Calculated properties

Ag4HgGe2S7 [Cc] | GGA-PBEsol | volume: 21.9 Å³ per atom [experiment: volume 22.32 Å³/atom (diffraction)]
cubic Mg2OSc6 [Fm-3m, #225], at 3 gigapascals | GGA-PBEsol | density of states within about 0.2 eV of the Fermi level: 1.039 states/eV per atom